{"formula": "ordered Mg0.75Cd0.25Te", "sg": "No. 115", "case": "atoms: as cut", "xc": "G0W0@r²SCAN", "quasi-particle gap from single-shot GW [eV]": 3.39, "observed": "Mg0.75Cd0.25Te (alloy, F-43m): band gap = 2.8 eV (film)"}